Computed values

Task: estimate the r2SCAN+rVV10 result for Cs2MnF4 (I4/mmm, No. 139).
Answer: largest atomic moment 4.18 μB, magnetisation 0.00 T and lead of parallel spins over the best other order -30 meV per magnetic atom

Q: What does r2SCAN give for Gd2OsO7 (Cmcm, No. 63)?
A: The density-of-states mass of the holes is 2.66 mₑ, the holes' distance to the next band at their edge is 0.32 eV, the holes' least distance to the next band, among the states near their edge is 0.20 eV and the distance from the holes' edge to the other spin's is 0.00 eV.

Q: What does PBE give for K2Mn2FeS4 (Ccc2, No. 37)?
A: The energy of formation is -0.86 eV/atom.

Task: estimate the HSE06+D3 result for Cu3BI6 (C2, No. 5) (NSP calculation).
Answer: energy of formation -0.15 eV/atom

Task: estimate the r2SCAN result for β-Li2TiO3.
Answer: density 3.46 g/cm³, energy above competing phases -56 meV/atom and cohesive energy 5.60 eV/atom
In the lab, Li2TiO3 (C2/c) shows a density of 3.42 g/cm³.

Q: What does r2SCAN give for Na3CdNi4O8 (C2/m, No. 12)?
A: The energy of formation is -1.32 eV/atom.

Task: estimate the r2SCAN result for Gd2MgZn (Fm-3m).
Answer: largest atomic moment 7.36 μB, magnetisation 1.80 T, size of the spin polarisation at Fermi level 0.0 % and lead of parallel spins over the best other order 5.4 meV per magnetic atom

Q: What does r2SCAN give for Cu3MnS4 (P-43m, No. 215)?
A: The density is 3.94 g/cm³, the energy above competing phases is 38 meV/atom and the cohesive energy is 3.80 eV/atom.

Task: estimate the PBE result for Ta2NbB4 (Immm).
Answer: density 11.30 g/cm³, energy above competing phases -11 meV/atom, cohesive energy 7.69 eV/atom and states at Fermi level 0.27 per eV per atom

Q: What does r2SCAN+U give for Y2MgCoO6 (P21/c, No. 14)?
A: The net moment is 0.00 μB/atom.

Task: estimate the PBE result for YIrPtSi2 (P4/nmm, No. 129).
Answer: shear modulus 73 GPa and Young's modulus 191 GPa

Q: What does r2SCAN linear response, Monte Carlo give for Na3Fe2O4 (C2221, No. 20) (transition: Curie)?
A: The Curie temperature by linear response is 441 K.

Q: What does PBEsol give for CuV4S8 (F-43m, No. 216)?
A: The net moment is 0.00 μB/atom.

Task: estimate the HSE06 result for LuAgSe2 (P-3m1).
Answer: theoretical least direct gap 2.54 eV

Q: What does HSE06 give for K2LiLuBi2 (P-4m2, No. 115)?
A: The theoretical band gap is 1.74 eV.

Q: What does r2SCAN give for Th(CO3)(TeO3) (P21/c, No. 14)?
A: The net moment is 0.00 μB/atom.

Q: What does r2SCAN give for CsCl-type LiAg (Pm-3m, No. 221)?
A: The density is 6.14 g/cm³, the cohesive energy is 2.38 eV/atom and the states at Fermi level is 0.28 per eV per atom.
In experiments on it, the density is 5.99 g/cm³ (CsCl type).

Q: What does r2SCAN give for Ca2NF (Fd-3m)?
A: The volume is 15.3 Å³/atom.

Q: What does r2SCAN give for SrAlF5 (P21)?
A: The net moment is 0.00 μB/atom.

Q: What does r2SCAN give for MnFe4Si3 (Im-3m, No. 229)?
A: The net moment is 0.38 μB/atom.
Measurements on MnFe4Si3 (alloy, P63/mcm) find a saturation moment per atom of 0.9523 μB (20 K, vibrating-sample magnetometry).

Q: What does r2SCAN give for KSb(BO3)2 (R-3c)?
A: The bulk modulus is 65 GPa.

Q: What does r2SCAN+rVV10 give for cubic BaZrO3?
A: The volume is 14.8 Å³/atom.
When it is measured, the volume is 14.73 Å³/atom (diffraction).

Task: estimate the PBEsol result for KOH·2H2O (P4mm).
Answer: net moment 0.00 μB/atom

Q: What does r2SCAN give for Sr2VH2O2 (I4/mmm, No. 139)?
A: The volume is 14.7 Å³/atom.

Q: What does r2SCAN+rVV10 give for Cs2Cd3Te4 (P42/nnm)?
A: The volume is 37.4 Å³/atom.
Experimentally, Cs2Cd3Te4 (Ibam) has a volume of 37.08 Å³/atom (diffraction).

Q: What does r2SCAN give for Cu3O4 (P4/m, No. 83)?
A: The theoretical band gap is 0.24 eV.

Q: What does r2SCAN+U give for LiCrO(AsO4) (Pc, No. 7)?
A: The density is 3.85 g/cm³.

Task: estimate the DD-r2SCANH result for NaClO4·H2O (C2/c).
Answer: excess of the least direct gap over the band gap by DD-r2SCANH 0.00 eV

Q: What does r2SCAN give for KZn2I5 (C2, No. 5)?
A: The energy of formation is -0.93 eV/atom.

Q: What does r2SCAN+rVV10 give for ThHfSe4 (P2/c, No. 13)?
A: The density is 6.88 g/cm³ and the cohesive energy is 5.66 eV/atom.

Task: estimate the r2SCAN+rVV10 result for Pb2IBrF2 (P4mm, No. 99).
Answer: volume 23.9 Å³/atom

Task: estimate the an optimally tuned hybrid (PBE-based) result for Ta3O7F (Cmm2, No. 35).
Answer: tuned share of exact exchange at short range 23.8 % and spread of the Wannier function that it's tuned on 1.11 Å²